First-principles data

DFT (PBEsol) gives monoclinic Hf3TiW4As8 in Cm, #8 a formation energy per atom of -0.49 eV atom⁻¹. HSE06 hybrid DFT predicts that Zr substituting for Sc in LaScP in I4/mmm (10% Zr) has a near-Fermi-level density of states (DOS, window half-width ≈ 0.4 eV) of 0.829 states/eV per atom. r2SCAN meta-GGA predicts that Si_Sn in tetragonal AuSnSb2 in I-42d, #122 (1 of 8 replaced) has a near-Fermi-level density of states (DOS, window half-width ≈ 0.4 eV) of 0.426 states/eV per atom. DFT (PBEsol) gives cubic ZrV3N4 in Pm-3m, #221 a near-Fermi-level density of states (DOS, window half-width ≈ 0.4 eV) of 0.815 states/eV per atom and a highest Γ-point phonon frequency of the simulation cell of 696.0 cm^-1. r2SCAN meta-GGA predicts that orthorhombic Co2Cu3AgAl4 in Amm2, #38 (remark: doubtful: the cells may differ in a second way, such as a distortion that only some of them made, so their differences needn't come from the stated change) has a CoCu2Al2–CoAg2Al2 mixing energy (I4/mmm endmembers as reference) of 23.91 meV/atom. r2SCAN meta-GGA predicts that rhombohedral BaCuZn2 in R-3m, #166 has a near-Fermi-level density of states (DOS, window half-width ≈ 0.4 eV) of 0.604 states/eV per atom. r2SCAN meta-GGA predicts that orthorhombic Sc5TiIn6 in Immm, #71 has a formation energy per atom of -0.53 eV atom⁻¹. HSE06 hybrid DFT gives a (110) film of Cu8Sb (~11 Å thick) a vacuum work function of 4.38 eV. vdW-DF-cx gives C_N (site 7 of 7) in rhombohedral Ga4Al3N7 in R3m, #160 (14.3% C-doped) (remark: doubtful) a total magnetic moment per cell of 0.200 μ_B and a maximum site-projected spin moment of 0.146 μ_B. vdW-DF3-opt2 gives hexagonal Sr3AuIn3Ge2 in P-62m, #189 (remark: doubtful: it includes the strain energy of another functional's geometry) a formation energy per atom of -0.61 eV atom⁻¹. HSE06+D3(BJ) gives a sheet of trigonal phosphorus in P-3m1, #164 (layer count 3) a calculated minimum direct band gap of 2.380 eV. As measured, P (Cmce) has an optical gap of 1.15 eV (nanostructure, 2 layers, 77 K, polarised reflectance). r2SCAN meta-GGA gives a neutral Zr-on-Au antisite in Zr2AuAg in P4mm (32-atom cell) a near-Fermi-level density of states (DOS, window half-width ≈ 0.4 eV) of 0.644 states/eV per atom.